Computed values

crystal  symmetry  system  method  remark  result  experimental value
Mn4Al2InGa  P4/mmm  2 + 2 superlattice  PBEsol+DMFT  -  largest lasting magnetic moment of any d shell in the paramagnetic regime 2.802 μB; maximum equal-time d-shell moment 3.128 μB  -
Ru2Pt3  R-3m  -  MS1  doubtful: it includes the strain energy of another functional's geometry  formation energy per atom 0.0 eV per atom  -
Pd2AlSn  Pmc2_1  superlattice with 1/1 periodicity  MACE-MPA-0 (machine-learned potential)  -  V/N 18 A^3/atom  -
Ba2ScBiN6  P4/mmm  superlattice with 2/2 periodicity  DFT-HSE06  -  V/N 16 A^3/atom  -
Pt2Mo-type MoNi2  Immm  -  r2SCAN+rVV10  -  V/N 12 A^3/atom  -
IrGe  Pnma  -  optB88-vdW  -  formation energy per atom -0.2 eV per atom  formation enthalpy -66.21 kJ/mol, or -0.3431 eV/atom (direct synthesis calorimetry)
HfIrNiSi3  R3m  -  OFR2  -  calculated bandgap 0.0 eV  -
Pd2Pt2NiCu3  P4/mmm  2 + 2 superlattice  DFT-r2SCAN  -  V/N 13 A^3/atom  -
Y3PSb2  I4/mmm  -  DFT-r2SCAN  -  V/N 28 A^3/atom  -
Cu2AlFeS4  I-4  -  r2SCAN+SOC  -  mean density of states in a window of roughly ±0.4 eV centred on EF 0.282 states/eV per atom; maximum local spin moment 3.595 μB; maximum on-site orbital magnetic moment (absolute value) 0.038 μB  -
LiSeAsS  Pm  -  DFT-PBEsol  -  effective mass of electrons 0.08 m_e  -
CoNiAlSi2  P2/c  superlattice with 2/2 periodicity  DFT-r2SCAN  -  V/N 12 A^3/atom  -